Calculated properties

Si4CSn3 in Cm, at 1.5 GPa | hybrid DFT (HSE06) | calculated energy gap 0.00 eV
CeIrAl4Ga2 in P4/mmm, +4.5% shear strain between [110] and [001] | hybrid DFT (HSE06) | calculated energy gap 0.00 eV
Al2In3B3P8 in P222, orthorhombic, +2% biaxial strain in (010), no Poisson relaxation | hybrid DFT (HSE06) | calculated energy gap 1.27 eV
neptunium silicide NpSi in P2_1/m, monoclinic, under biaxial strain of +1.5% in the (100) plane | hybrid DFT (HSE06) | calculated energy gap 0.00 eV
argyrodite Li6PO5Br | hybrid DFT (HSE06) | calculated energy gap 7.10 eV
C4H9PO4Se in Pc, at 2 GPa | GW (G0W0 from HSE06) | calculated energy gap 6.74 eV
intermetallic NiAg5 in Cmmm, orthorhombic | hybrid DFT (HSE06) | calculated energy gap 0.00 eV
intermetallic La2Co2Ga in R-3m, rhombohedral, with the lattice vectors of La2Co2Si | DFT (LDA) | calculated energy gap 0.00 eV
ordered Cd0.375Hg0.625Se0.5Te0.5 in R3m, rhombohedral | hybrid DFT (HSE06) | calculated energy gap 0.00 eV
titanium niobium aluminum carbide TiNb2AlC2 in P6_3/mmc, hexagonal, [1-100], [0001] shear strain component = +3.38% | DFT-PBEsol | calculated energy gap 0.00 eV
CmSe2 in P4/nmm, tetragonal | hybrid DFT (HSE06) | calculated energy gap 0.00 eV
chalcopyrite AlAgSe2, under biaxial strain of -1% in the (001) plane | DFT (r2SCAN) | calculated energy gap 1.79 eV; vs lab value: unstrained AlAgSe2 (I-42d): band gap = 2.55 eV
CsSnSb in P63mc | r²SCAN0 | calculated energy gap 1.15 eV
intermetallic AuPbBi in Fddd, orthorhombic | hybrid DFT (HSE06) | calculated energy gap 0.00 eV
iron cobalt germanide FeCo3Ge in Cmcm, orthorhombic, at 2 GPa | DFT (r2SCAN) | calculated energy gap 0.00 eV
NOCl in Pnma, orthorhombic, at 4 GPa | r²SCANh (remark: doubtful: the step to a band edge, which was taken from another method's bands, may not hold here) | calculated energy gap 2.62 eV